Computed values

Formula; Space group; System; experiment; Method; Remark; Result
TiP-type ZrAs; P6₃/mmc; point defect Sn_As (site 2 of 2), site fraction 1/16; -; r2SCAN; -; near-Fermi-level density of states (DOS, window half-width ≈ 0.4 eV) 0.351 states/eV per atom
BN; P-6m2; sheet, 3 layers; -; rev-vdW-DF2; -; energy of cleavage 0.4 J/m2
ZnTe (101̄0); P6₃mc; 7.4 Å slab; ZnTe (F-43m): surface energy = 0.56 J/m² ((110) face, fracture energy, fracture experiments); PBEsol; -; specific surface energy 0.4 J/m2
Si₄GeC₃; Cm; -; -; PET-MAD-S 1.6 (machine-learned potential); -; V/N 13 Å3/atom
NaNbO₃; R3c; -; NaNbO3 (Pbcm): band gap = 3.26 eV; PBE0@PBE; -; calculated band gap 5.3 eV
zinc-blende SiGe; F-43m; (110) surface, 15.7 Å film, hydrogen-capped; -; PBE; -; calculated minimum direct band gap 0.874 eV
AlNbO₄; Cmmm; neutral point defect Vac_Al, 24-atom simulation cell, +2% equibiaxial strain parallel to (001), a {001} plane of the underlying tetragonal lattice; -; PBE; -; "mean radial displacement of the defect's first coordination shell (positive outward) 0.235 Å; largest host-atom relaxation distance 0.350 Å"
Zr₂CuSe₄; I4₁/amd; neutral point defect Vac_Zr, supercell size: 28 atoms; -; PBEsol; -; "mean radial displacement of the defect's first coordination shell (positive outward) -0.029 Å; largest host-atom relaxation distance 0.149 Å"
TiNiGeSi (100); Pmn2₁; 5.8 Å slab; -; BLYP; -; near-Fermi-level density of states (DOS, window half-width ≈ 0.2 eV) 0.773 states/eV per atom
Mg4HfTiO8; P2221; neutral Mg vacancy (site 2 of 3), 28-atom cell; -; PBEsol; doubtful: the cell isn't fully relaxed; "calculated max. energy gap near E_F 3.304 eV; calculated energy gap between occupied and unoccupied states 0.000 eV"
InSe; R3m; sheet, 1 layer; InSe (layered, R3m): electron affinity = 4.45 eV (few layers); optB88-vdW; -; electron affinity 4.7 eV
B1 AlN (001); -; 10.1 Å slab; AlN (P63mc): ionisation energy = 9.5 eV (air-exposed epitaxial film, unchanged after sputter and anneal, synchrotron ARUPS); PBE+D4; -; ionization potential 4.9 eV
Li₂IrIn; F4̄3m; neutral point defect In_Li (next to 4 Ir and 4 Li), supercell size: 32 atoms, reference: pure elements; -; PBE; doubtful: it includes the strain energy of another functional's geometry; energy of formation 0.0 eV
ScGaAl2N4; Pm; C substituting for N (next to 3 Al and 1 Sc), under +3% of biaxial strain in the (010) plane ({11-20} on the underlying hexagonal axes), 1 in 16; -; vdW-DF-cx; doubtful: it includes the strain energy of another functional's geometry; ΔE_sub 4.6 eV
MoPt; -; thin (100)-oriented layer, t_film ≈ 9 Å, surface ∥ parent {0001}_hex, Ti replacing the outermost Mo; -; PBE; -; workfunction 4.6 eV
ScAlO3; R3c; -; -; PBE; -; static relative permittivity 16
Al2InGaSb4; P-42m; -; -; r2SCAN; -; formation energy per atom -0.2 eV/atom
InSbSe₃; R3m; -; InSbSe3 (Pnma): band gap = 0.92 eV (optical measurement); r²SCAN+D3(BJ); -; calculated minimum direct band gap 0.769 eV
Ga4Al3As7; Cm; neutral Al-on-As antisite (site 3 of 7), 42-atom cell, from the pure elements; -; PBEsol+D3(BJ); doubtful: it includes the strain energy of another functional's geometry; energy of formation 3.0 eV
CaMgSe₂; P4/mmm; -; -; PBEsol; -; "m_h* (harmonic average over directions) 0.312 mₑ; Voigt–Reuss–Hill shear modulus 37.20 GPa; Young's modulus (Voigt–Reuss–Hill average) 91.67 GPa; enthalpy of mixing ΔH_mix from the Fm3̄m end members MgSe and CaSe 57.53 meV atom⁻¹; Poisson's ratio (Voigt–Reuss–Hill average) 0.232; polycrystalline longitudinal sound velocity 5.158 km s⁻¹"
HfTiN₂ (010); C2/m; 4.6 Å slab; -; r2SCAN; doubtful: it includes the strain energy of another functional's geometry; specific surface energy 3.1 J/m2
rhombohedral BiFeO₃; R3c; neutral point defect Fe_Bi, supercell size: 30 atoms; -; HSEsol; -; "calculated max. energy gap near E_F 2.484 eV; calculated energy gap between occupied and unoccupied states 2.484 eV; total spin moment m_s of the cell 5 μB; largest local magnetic moment (spin contribution) 4.194 μB"
Sn₃STe₂; P3̄m1; -; -; r2SCAN; -; "lattice constant a 4.377 Å; lattice constant c 10.67 Å"
HfSnS₄; P3̄m1; neutral point defect S_Sn, supercell size: 24 atoms; -; rev-vdW-DF2; -; "mean radial displacement of the defect's first coordination shell (positive outward) -0.087 Å; largest host-atom relaxation distance 0.104 Å"
Ta₂Nb₃WC₆ (100); C2/m; 4.7 Å slab; -; PBEsol; -; "nearest-neighbor distance averaged over all atoms 2.150 Å; slab thickness between the outermost nuclei 3.186 Å; shortest interatomic distance 2.095 Å"
PbSi₃; R3m; -; -; PBEsol; -; "lattice constant a 4.074 Å; lattice constant c 20.23 Å"
Cr₂I₃Br₃; -; atomically thin sheet; -; r2SCAN; -; "nearest-neighbor distance averaged over all atoms 2.604 Å; thickness t measured between outermost atomic centres 2.997 Å; lattice constant a 6.713 Å; mean bond length at the I site for 2-fold coordination 2.718 Å"
WMo₂ReS₈; Pmm2; point defect Bi_Mo (site 2 of 2), site fraction 1/4; -; PBE+D3(BJ); -; "lattice constant a 3.283 Å; b-axis lattice constant 11.74 Å; lattice constant c 5.638 Å; average distance from the dopant site to its 6 nearest neighbors 2.626 Å; volumetric strain based on volume per atom 5.225 %"
MgHgTe₂ (112̄0); R3m; 6.9 Å slab; -; PBEsol; -; calculated minimum direct band gap 1.283 eV
CuAsN₂ (110); I4̄2d; 9.6 Å slab; -; SCAN; -; calculated band gap 0.0 eV
Al₄P₂S₃ (112̄0); P6̄m2; 11.3 Å slab; -; PET-MAD-S 1.6 (machine-learned potential); -; specific surface energy 0.7 J/m2
1T-HfSe2; P-3m1; sheet, 4 layers; -; PBE; -; electron affinity 5.1 eV